crystal & space group & system & method & remark & result & expt. \\
\hline
Fe$_{3}$Mn & P6$_{3}$/mmc, No. 194 & - & r²SCAN & - & V/N 13.0 Å^3/atom & - \\
Co$_{2}$P$_{2}$Ti & P-3m1, No. 164 & - & MACE-MPA-0 (machine-learned potential) & - & bulk modulus B 150 GPa & - \\
ordered ZrSiTe$_{0.5}$Se$_{0.5}$ & P4mm, No. 99 & +2% equibiaxial strain in (110), other strain components zero & LDA & - & computed band gap 0.00 eV & - \\
RbAsCl3F & P1 & - & HSE06 & - & computed band gap 4.67 eV & - \\
Ta2Ge3 & I4/mmm & - & LDA & - & V/N 15.8 Å^3/atom & - \\
ordered Zr$_{0.25}$Ti$_{0.25}$Hf$_{0.5}$O$_{2}$ & C222, No. 21 & - & HSE06 & doubtful: it includes the strain energy of another functional's geometry & formation energy from the elements -3.58 eV atom⁻¹ & - \\
La2PdCuGe2 & P-6m2 & +2.4% uniaxial strain along [1-100] & HISS & - & N(E) within ~0.2 eV of E$_{F}$ 0.332 states/eV per atom; total energy per atom referenced to zero strain 4.335 meV/atom; applied uniaxial stress (σ > 0 for tension) 2.677 GPa & - \\
ordered GaP$_{0.75}$As$_{0.25}$ & P-43m, No. 215 & - & PBEsol+D3 & - & V/N 20.9 Å^3/atom & - \\
ordered RuGe$_{0.25}$Si$_{0.75}$ & R3, No. 146 & 8 GPa & LDA & - & computed lowest direct bandgap 0.284 eV & - \\
Cl$_{6}$Cs$_{2}$NaRh & Fm-3m, No. 225 & - & rSCAN & doubtful: it includes the strain energy of another functional's geometry & formation energy from the elements -1.69 eV atom⁻¹ & - \\
ordered MgS$_{0.6}$Se$_{0.2}$Te$_{0.2}$ & Imm2, No. 44 & - & PBEsol & - & wavenumber of the lowest-lying optical phonon at the Brillouin zone centre (negative if imaginary) 44.49 cm⁻¹; direction-averaged optical dielectric constant 4.655; n$_{∞}$ (orientational average) 2.158 & - \\
Sc2TiS4 & Cmmm & on the lattice of Sc2HfS4 & HSE12s & - & computed band gap 0.00 eV & - \\
Al$_{4}$AuGa$_{2}$La & P4/mmm, No. 123 & - & r²SCAN & - & computed band gap 0.00 eV & - \\
C$_{2}$Ge$_{2}$Mn$_{3}$V & P3m1, No. 156 & - & PBEsol & - & bulk modulus B 193 GPa & - \\
ordered CaCuSi$_{0.5}$Ge$_{0.5}$ & P-6m2, No. 187 & - & PBEsol+U & - & V/N 19.6 Å^3/atom & - \\
Ra3BaO4 & Cmmm & - & HISS+SOC & doubtful & CBM effective mass 0.47 m0 & - \\
Cu$_{3}$Pt & Cmmm, No. 65 & - & OFR2 & - & formation energy from the elements -0.12 eV atom⁻¹ & Cu3Pt (Pm-3m): formation enthalpy = -43.2 kJ/mol \\
ordered Sr$_{0.5}$Ca$_{0.5}$LiP & P-3m1, No. 164 & - & TASK & - & computed lowest direct bandgap 2.577 eV & - \\
Bi$_{4}$MgO$_{8}$ & P-1, No. 2 & ε$_{biax}$ = +2% in the (001) plane & PET-OMAD-S+D3(BJ) (machine-learned potential) & - & wavenumber of the lowest-lying optical phonon at the Brillouin zone centre (negative if imaginary) 54.82 cm⁻¹ & - \\
B-tantala & - & 6 GPa & HSE06 & - & computed lowest direct bandgap 5.042 eV & Ta2O5 (Amm2) at ambient pressure: band gap = 4.0 eV (powder, diffuse reflectance) \\
MnGa2Se4 & I-4 & -3.6% biaxial strain in the (001) plane & HSE06 & - & out-of-plane strain normal to (001) 3.725 % & - \\
Hf$_{2}$NTi & Immm, No. 71 & - & TM & doubtful: it includes the strain energy of another functional's geometry & formation energy from the elements -1.00 eV atom⁻¹ & - \\
Cd$_{3}$SSe$_{2}$ & P3m1, No. 156 & - & r²SCAN & without LO-TO splitting & highest phonon wavenumber at q = 0 (without LO–TO splitting) 288 cm⁻¹ & - \\
ordered InTe$_{0.25}$Se$_{0.25}$S$_{0.5}$ & Cm, No. 8 & - & PBEsol+D3(BJ) & - & harmonic mean of the directional hole effective masses 0.159 m0 & - \\